Benchmark for C10H8Br2CdN2 (Pban)

### Volume
| source | value | notes |
|---|---|---|
| r²SCAN+rVV10 | 12.32 Å³/atom | calculated |
| lab | 12.46 Å³/atom | 120 K, diffraction |
| lab | 12.55 Å³/atom | 293 K, diffraction |